HSEsol gives Pb incorporated on the In sublattice in Cu$_2$InAlO$_4$ (No. 166) (1 of 4 replaced) a theoretical width of the largest electronic gap close to E$_F$ of 1.069 eV and a theoretical ε(lowest unoccupied) − ε(highest occupied) of 0.000 eV.
PBE gives Sb$_4$SeTe$_5$(010) (No. 8) (thickness t = 4.2 Å) a surface energy γ of 0.13 J m⁻².
PET-OMat-S (machine-learned potential) gives HfTiGe$_2$Si$_2$ (No. 22) a mean atomic volume of 16.2 A^3/atom.
As measured, Mo0.5W0.5Se2 (monolayer, P63/mmc) has an optical gap of 1.57 eV (monolayer, 300 K, photoluminescence). GLLB-SC predicts that an isolated sheet of WMoSe$_4$ (No. 59) (4-layer) has a theoretical E$_{gap}$ of 1.44 eV.
PBEsol gives BaSrRhO$_4$ (No. 107) a lattice constant a of 3.919 angstrom, a c of 12.85 angstrom, a theoretical density of 6.594 g/cm3, an average nearest-neighbour interatomic distance of 2.146 angstrom and a mean interatomic distance between rhodium and its 6 nearest neighbouring atoms of 1.989 angstrom.
HSEsol predicts that a (110)-oriented slab of ZnS (approximately 10 Å thick, with Te on the outermost S sites) has a theoretical E$_{gap}$ of 1.98 eV.
In the lab, bulk AlAs (F-43m) shows a band gap of 2.16 eV. PBEsol predicts that wurtzite AlAs(10$\bar{1}$0) (thickness t = 6.9 Å) has a theoretical E$_{gap}$ of 1.52 eV.
MACE-MPA-0 (machine-learned potential) predicts that a neutral O vacancy defect (site 2 of 5) in Mg$_2$Zn$_3$O$_5$ (No. 160) (30-atom supercell, referenced to the pure elements) has an energy of formation of 5.87 eV.
PBE predicts that Sc$_4$InN$_5$(100) (No. 87) (thickness t = 10.8 Å) has a surface energy γ of 1.46 J m⁻².
r2SCAN predicts that the (110) surface of LiRh2As (Fm-3m) (6.2 Å film) has an average nearest-neighbour interatomic distance of 2.486 angstrom, a slab thickness between the outermost nuclei of 5.397 angstrom and a smallest interatomic separation of 2.382 angstrom.
PBEsol predicts that InSe(001) (No. 58) (thickness t = 10.3 Å) has a valence band maximum below the vacuum level of 5.35 eV.
HSEsol gives Al$_2$PAs(11$\bar{2}$0) (No. 160) (thickness t = 11.9 Å) a theoretical E$_{gap}$ of 1.75 eV.
PET-OMat-S (machine-learned potential) predicts that NbSn$_2$(010) (No. 70) (thickness t = 4.9 Å) has a surface energy γ of 0.99 J m⁻².
PBE gives polar orthorhombic HfO$_2$(010) (No. 29) (thickness t = 5.0 Å) an average nearest-neighbour interatomic distance of 1.998 angstrom, a slab thickness between the outermost nuclei of 4.190 angstrom and a smallest interatomic separation of 1.951 angstrom.
When SiO2 (phase not stated) is measured, the electron affinity is 0.9 eV. HSE06@PBE gives a (110) slab of stishovite (SiO$_2$) (thickness t = 15.0 Å) an electron affinity χ of 3.46 eV.
PBEsol gives neutral H in an interstitial position in SrCu$_2$S$_2$ (No. 139) (supercell of 45 atoms) a net μ$_{spin}$ per cell of 0.926 μB and a max. atomic spin moment m$_s$ of 0.138 μB.
PBE predicts that PdAg$_3$(100) (No. 139) (thickness t = 10.3 Å) has an electron work function of 4.50 eV.
MACE-MPA-0 (machine-learned potential) gives the (11-20) surface of BaAl2P2 (P63/mmc) (6.0 Å film) a surface energy γ of 0.59 J m⁻².
PBEsol predicts that 4H-SiC(10$\bar{1}$0) (No. 186) (film thickness: 5.3 Å, termination: H) has a valence band maximum below the vacuum level of 5.09 eV.
PBEsol gives CdZn$_3$S$_2$Se$_2$ (No. 35) (remark: doubtful) a relative permittivity ε$_r$ (electronic contribution, averaged over directions) of 6.909 and a n$_∞$ (orientational average) of 2.628.
PBEsol gives MgScGaO$_4$ (No. 160) a lattice constant a of 3.299 angstrom and a c of 25.05 angstrom.
PBE predicts that MgZnSSe(11$\bar{2}$0) (No. 156) (thickness t = 6.0 Å) has a surface energy γ of 0.35 J m⁻².
GFN1-xTB (tight binding) gives SiGe$_3$ (No. 44) a mean atomic volume of 23.7 A^3/atom.
HSE06@PBE predicts that Ge2Sb2Se5 (P-3m1) has a theoretical E$_{gap}$ of 0.47 eV.
PBE predicts that Mg4GaBi (R-3m) has a theoretical E$_{gap}$ of 0.00 eV.
rev-vdW-DF2 predicts that NbMoSe$_2$Te$_2$ (No. 187) (remark: doubtful: the average over energy may be far from the value at the Fermi level itself, and can even change the other way) has a D(E) averaged from about 0.4 eV below to about 0.4 eV above E$_F$ of 0.503 states/eV per atom.
HSE06 predicts that Sn substituting for Sb in CrSb2 (Pnnm) (1 in 16) (remark: not the ground state) has a net μ$_{spin}$ per cell of 25.76 μB and a max. atomic spin moment m$_s$ of 3.405 μB.
PBEsol predicts that NaMoSO (No. 160) has a D(E) averaged from about 0.2 eV below to about 0.2 eV above E$_F$ of 0.396 states/eV per atom and an average Fermi velocity of 4.576 10⁵ m/s.
PET-OMat-S (machine-learned potential) gives the (100) surface of Pd2GeSi (Pmn21) (6.9 Å film) a surface energy γ of 1.06 J m⁻².
RPBE+D3 gives an isolated sheet of BiSbSeTe$_2$ (No. 160) (2-layer) an electron effective mass of 0.11 m_e.
r²SCAN+SOC gives a neutral Hf vacancy (next to 3 Ge and 4 Si) in HfTiSiGe (P1) (32-atom cell, from the pure elements) (remark: doubtful: it includes the strain energy of another functional's geometry) an energy of formation of 2.68 eV.
MEAM (force field) predicts that NiPt(11$\bar{2}$0) (No. 166) (thickness t = 5.4 Å) has a surface energy γ of 2.11 J m⁻².